Computed values

Crystal & Symmetry & System & Functional & Remark & Result & experiment \\
\hline
MnCo$_{2}$NiAl$_{4}$ & Pmmm & Pmmm-type ordering & SevenNet-l3i5 (machine-learned potential) & - & volume 12.1 Å³ per atom & - \\
Sr2MgGe2O7 & P-421m & +1% uniaxial strain along [001], other dimensions held & PBE & - & mean electron mass 0.40 electron masses & - \\
ZnS & P63mc & started as P63mc (form 1) & PBEsol & - & energy of formation -0.81 eV per atom & ZnS (sphalerite, F-43m): formation enthalpy -204.1 kJ/mol \\
SnO2 & P6222 & - & PBE & - & volume 23.2 Å³ per atom & SnO2 (P42/mnm): volume 11.91 Å³/atom (diffraction) \\
Rb$_{2}$Mg$_{5}$Sn$_{3}$ & I4/mmm & - & PET-OMAD-S (machine-learned potential) & - & volume 29.6 Å³ per atom & - \\
Cu6InAuS4 & R-3 & -1% biaxial strain in the (10-10) plane & PBEsol & doubtful: the cells may differ in a second way, such as a distortion that only some of them made, so their differences needn't come from the stated change & density 7.158 g/cm³; mean distance to the nearest neighbour 2.405 Å; shortest distance from Cu to its first shell of neighbours 2.346 Å; longest distance from Cu to its first shell of neighbours 2.620 Å; strain normal to the (10-10) plane 1.191 % & - \\
SnSi$_{4}$Ge$_{5}$ & R3m & - & PBEsol & - & lattice constant a 3.990 Å; lattice constant c 49.09 Å; density 4.372 g/cm³; mean distance to the nearest neighbour 2.414 Å; shortest distance from Sn to its first shell of neighbours 2.542 Å; longest distance from Sn to its first shell of neighbours 2.635 Å & - \\
SbB$_{5}$N$_{6}$ & Amm2 & - & r2SCAN+rVV10 & - & density of states within about 0.4 eV of the Fermi level 0.184 states/eV per atom & - \\